## InBP$_{2}$ (R3m, rhombohedral)
r2SCAN meta-GGA results
unit-cell edge length a: 3.670 Å
c: 18.79 Å
volumetric mass density: 4.264 g/cc
average nearest-neighbour interatomic distance: 2.128 Å
shortest nearest-neighbor distance: 1.936 Å

## delta-MoN (P6$_{3}$mc, hexagonal), S at the N position (site 2 of 2), substitution level 1/16
DFT (PBE) results
unit-cell edge length a: 5.794 Å
c: 5.731 Å
avg. dopant–NN distance (6 neighbors): 2.373 Å
lattice volume change on a per-atom basis: 2.774 %

## Ba2ZrSnO6 (P4/mmm)
DFT (PBE) results
unit-cell edge length a: 4.224 Å
c: 8.377 Å

## FeB-type TiSi (Pnma)
DFT (PBE) results
unit-cell edge length a: 6.535 Å
b lattice parameter: 3.648 Å
c: 5.007 Å
measured: a = 6.55, b = 3.64, c = 4.99 Å (published cell of synthetic TiSi, on the paper's own axes)

## ordered In$_{0.25}$Ga$_{0.75}$N (Pm, monoclinic)
DFT (PBE) results
unit-cell edge length a: 5.382 Å
b lattice parameter: 3.299 Å
c: 5.751 Å
volumetric mass density: 6.179 g/cc
average nearest-neighbour interatomic distance: 1.985 Å
avg. distance from In to its 4 NNs: 2.138 Å

## Pb$_{3}$S$_{2}$Se (I4/mmm, tetragonal), Cl at the S position, substitution level 1/10
r2SCAN meta-GGA results
unit-cell edge length a: 4.291 Å
c: 18.19 Å
avg. dopant–NN distance (6 neighbors): 3.178 Å
lattice volume change on a per-atom basis: 1.071 %

## AgCuS (Cmcm), Co substituting for Cu, under +1.5% of biaxial strain in the (001) plane, 1 in 8
DFT (PBE) results
unit-cell edge length a: 4.033 Å
b lattice parameter: 6.940 Å
c: 8.381 Å
avg. dopant–NN distance (3 neighbors): 2.310 Å
lattice volume change on a per-atom basis: 0.322 %

## ordered Sn$_{0.375}$Si$_{0.625}$ (R3m, rhombohedral), P at the Si position (site 4 of 5), +1.6% (0001) epitaxial strain, dopant fraction 1/20
DFT-LDA results
unit-cell edge length a: 4.182 Å
c: 39.76 Å
avg. dopant–NN distance (4 neighbors): 2.462 Å
lattice volume change on a per-atom basis: -0.596 %

## NbTi$_{3}$C$_{4}$ (Pmmm, orthorhombic), Si at the C position (site 3 of 3), substitution level 1/16
DFT (PBEsol) results
unit-cell edge length a: 3.097 Å
b lattice parameter: 4.401 Å
c: 6.188 Å
avg. dopant–NN distance (6 neighbors): 2.345 Å
lattice volume change on a per-atom basis: 3.356 %

## rhombohedral GeTe, Bi at the Te position, +1% (0001) epitaxial strain, dopant fraction 1/16
DFT (PBEsol) results
unit-cell edge length a: 4.197 Å
c: 10.27 Å
avg. dopant–NN distance (6 neighbors): 2.950 Å
lattice volume change on a per-atom basis: -0.712 %

## CdSnF$_{6}$ (R-3, rhombohedral)
DFT (PBE) results
unit-cell edge length a: 5.562 Å
c: 14.78 Å
measured: a = 5.37, c = 14.47 Å (diffraction)

## half-Heusler ScNiSb, Pt at the Ni position, substitution level 1/16
DFT (PBEsol) results
unit-cell edge length a: 6.052 Å
avg. dopant–NN distance (8 neighbors): 2.689 Å
lattice volume change on a per-atom basis: 1.031 %